| Crystal | Space group | Case | Method | Remark | Result | observed |
|---|---|---|---|---|---|---|
| ZrSSe | - | freestanding sheet | DFT (LDA) | - | electron affinity 5.5 eV | - |
| cubic lanthanum aluminum oxide | - | -2% (111) biaxial strain | RPBE+D3 | - | volume 11 Å³ per atom | unstrained LaAlO3 (Pm-3m): volume 11.08 Å³/atom (diffraction) |
| yttrium tantalate (YTaO4) | I-4m2 | - | WC | doubtful: it includes the strain energy of another functional's geometry | formation energy -3.3 eV per atom | YTaO4 (M' monoclinic, P2/c): formation enthalpy -2067 kJ/mol, or -3.571 eV/atom (powder, 298 K, oxide melt solution calorimetry with literature oxide enthalpies) |
| zinc-blende FeN | F-43m | +0.5% biaxial strain in the (001) plane | PET-OMat-S (machine-learned potential) | - | energy relative to the unstrained cell 0.117 meV/atom; mean in-plane stress, positive in tension 0.660 GPa | - |
| CoPtCu6 | P-6m2 | -1.5% (0001) biaxial strain | EAM (force field) | - | volume 11 Å³ per atom | - |
| Ca2Zr2Se3Te3 | Amm2 | - | rev-vdW-DF2 | - | formation energy -1.1 eV per atom | - |
| moganite (silicon dioxide) | - | uniaxially strained by -1% along [001] | DFT (PBEsol) | - | hole mass (harmonic mean over directions) 3.002 m_e; energy relative to the unstrained cell 0.437 meV/atom; uniaxial stress, positive in tension -0.607 GPa | - |
| Fe2CoPd | P4/mmm | - | DFT (PBE) | - | magnetic moment 1.9 μB per atom | - |
| AlInN2 | P3m1 | - | DFT (PBEsol) | - | formation energy -0.7 eV per atom | - |
| As4Se4BrClI2 | - | freestanding sheet, uniaxial strain of +2.25% parallel to the shortest primitive vector | HSEsol | doubtful: the k-points may have missed a band edge, or a crossing of bands | theoretical band gap 1.8 eV | - |
| SiGe | P3m1 | +1.5% (0001) biaxial strain | GW (G0W0 from PBEsol) | - | theoretical smallest direct gap 1.099 eV | - |
| In2GaAs3 | P3m1 | +4.5% (0001) biaxial strain | PET-OMat-S+D3(BJ) (machine-learned potential) | - | volume 28 Å³ per atom | - |
| MgGa2O4 | R3m | - | MACE-MPA-0+D3(BJ) (machine-learned potential) | - | energy relative to the Fd-3m structure 12.31 meV/atom | - |
| MgCu2ZrO4 | P-6m2 | - | rigid-ion Morse (force field) | - | volume 12 Å³ per atom | - |
| strontium germanate (SrGeO3) | R32 | at 5 GPa | DFT (PBE) | - | hole mass (harmonic mean over directions) 2.259 m_e | - |
| BaSrAl7Ge | P4mm | +3% (001) biaxial strain | PET-OMat-S (machine-learned potential) | - | energy relative to the unstrained cell 8.848 meV/atom; mean in-plane stress, positive in tension 1.695 GPa | - |